orthorhombic CaGeO₂SnSr₅ (Amm2) / DFT-LDA / volume 24.0 Å³/atom
tetragonal Ge₂SnV (P-4m2), fixed SnSiGe₂ cell / PW91 / net moment 0.24 μB/atom
orthorhombic InN₄Sc₃ (Cmmm), ε_[001] = -2%, uniaxial / DFT (PBE) / lattice constant a 6.426 Å / lattice constant b 9.223 Å / lattice constant c 3.166 Å / density 5.412 g/cm³ / mean distance to the nearest neighbour 2.242 Å / shortest distance from In to its first shell of neighbours 2.292 Å
hexagonal AsCs₂SeY (P-6m2), -1% (0001) biaxial strain / PBE0 (remark: doubtful: the step to a band edge, which was taken from another method's bands, may not hold here) / computed smallest direct gap 1.216 eV
MoSe₃TeW, free-standing 2D crystal, +0.75% uniaxial strain along the shortest lattice vector / DFT (PBE) (remark: doubtful) / ionization energy 5.25 eV
Si5GeN8 (Pm) / DFT (PBEsol) / volume 10.8 Å³/atom
rock-salt HV / revPBE / volume 7.8 Å³/atom
trigonal Al₅As₃GaP₃ (P3m1) / PET-OMat-S (machine-learned potential) / lowest optical phonon at the zone centre (negative if imaginary) 48.84 cm⁻¹
MoSe₂, free-standing 2D crystal, biaxial strain ε_∥ = -1% / DFT-LDA / lowest optical phonon at the zone centre (negative if imaginary) 171.1 cm⁻¹
orthorhombic BiCd₃P (Cmme), at a pressure of 1 GPa / DFT (PBEsol) / volume 25.3 Å³/atom
In2GaAlSb4 (Cm) / PET-MAD-S 1.6 (machine-learned potential) / volume 32.0 Å³/atom
monoclinic Fe₃Se₄ (C2/m), -0.8% (010) biaxial strain / DFT (PBEsol) / longest distance from Se to its first shell of neighbours 2.514 Å
tetragonal CaO₈PbW₂ (I-4), at a pressure of 15 GPa / DFT (PBEsol) / computed band gap 2.09 eV
β-NaS, -3% (11-20) biaxial strain / SCAN / computed smallest direct gap 1.690 eV
TiSiN2O (Cc), +1% uniaxial strain along [001], other dimensions held / DFT (PBEsol) / mean distance to the nearest neighbour 1.712 Å / shortest distance from Ti to its first shell of neighbours 1.810 Å / longest distance from Ti to its first shell of neighbours 1.932 Å
YInGa2Al2P6 (Cm) / DFT (PBEsol) / mean distance from the P site to its first shell of neighbours 2.437 Å
trigonal ReSe₂Te₂W (P3m1) / DFT (PBE) / net moment 0.14 μB/atom
hexagonal AgAl (P-6m2) / DFT (PBE) / lattice constant a 2.978 Å / lattice constant c 4.408 Å / density 6.614 g/cm³ / mean distance to the nearest neighbour 2.795 Å / shortest distance from Ag to its first shell of neighbours 2.795 Å / longest distance from Ag to its first shell of neighbours 2.978 Å
monoclinic Ge₆Si₅Sn (Cm), ε_[100] = -2.4%, uniaxial / DFT (PBE) / lattice constant a 13.05 Å / lattice constant b 4.044 Å / lattice constant c 11.44 Å / density 4.207 g/cm³ / mean distance to the nearest neighbour 2.419 Å / shortest distance from Sn to its first shell of neighbours 2.591 Å
hexagonal MoRu (P-6m2), fixed RuIr cell / DFT (PBEsol) / mean distance to the nearest neighbour 2.664 Å / mean distance from the Mo site to its 12 nearest neighbours 2.684 Å
rhombohedral AlLaO₃ (R-3c), ε_[0001] = +1%, uniaxial / DFT (PBEsol) / lowest optical phonon at the zone centre (negative if imaginary) -38.44 cm⁻¹ / mean electronic relative permittivity 4.757; vs measured: unstrained AlLaO3 (perovskite, R-3c): electronic permittivity = 4.51 (single crystal, FTIR reflectivity with factorized TO-LO fit)
rhombohedral InSbSe₃ (R3m) / revPBE+D3(BJ) / computed band gap 0.38 eV; vs measured: InSbSe3 (α, orthorhombic): band gap = 1.1 eV
trigonal GaIn₅N₆ (P31m), ε_[1-100] = +3%, uniaxial / DFT-LDA (remark: doubtful: the gap is so narrow that the bands may be crossed or inverted) / computed smallest direct gap 0.031 eV
rhombohedral PbTe₂Zn (R-3m) / DFT-LDA / elastic constant C13 50.17 GPa / elastic constant C33 99.02 GPa / elastic constant C44 34.17 GPa / Poisson's ratio (Hill average) 0.322 / longitudinal speed of sound in a polycrystal 3.455 km/s / transverse speed of sound in a polycrystal 1.772 km/s
orthorhombic NbO₈Ti₂V (Pmmm) / SevenNet-0 (machine-learned potential) (remark: without LO-TO splitting) / top optical phonon 693 cm-1
orthorhombic Mo₂Si₈TaW (Cmm2) / DFT (PBEsol) / longest distance from Si to its first shell of neighbours 2.652 Å
orthorhombic Al₁₅Fe₇Ti₈ (Imm2) / DFT (PBE) / energy of formation -0.44 eV/atom
trigonal CdS₅SeZn₅ (P3m1) / DFT (PBE) / volume 21.6 Å³/atom
trigonal Cr₄HfN₆Zr (P3m1) / RPBE (remark: doubtful: it includes the strain energy of another functional's geometry) / energy of formation -0.88 eV/atom
tetragonal CoNi₄Si₁₀ (I4/mmm), uniaxial [100] strain of -3%, laterally clamped / DFT (PBEsol) / mean distance to the nearest neighbour 2.283 Å / shortest distance from Si to its first shell of neighbours 2.270 Å / longest distance from Si to its first shell of neighbours 2.730 Å
infinite-layer CaCuO₂ / DFT (PBE) / density of states within about 0.2 eV of the Fermi level 0.183 states/eV per atom / mean Fermi velocity 6.551 10⁵ m/s / shear modulus (Hill average) 65.68 GPa / Young's modulus (Hill average) 166.7 GPa / elastic constant C11 286.7 GPa / elastic constant C12 145.5 GPa
orthorhombic N₂OSi₂ (Cmc2₁), ε_[100] = +2%, uniaxial / DFT (PBE) / hole mass (harmonic mean over directions) 2.027 m_e / energy relative to the unstrained cell 4.035 meV/atom / uniaxial stress, positive in tension 5.532 GPa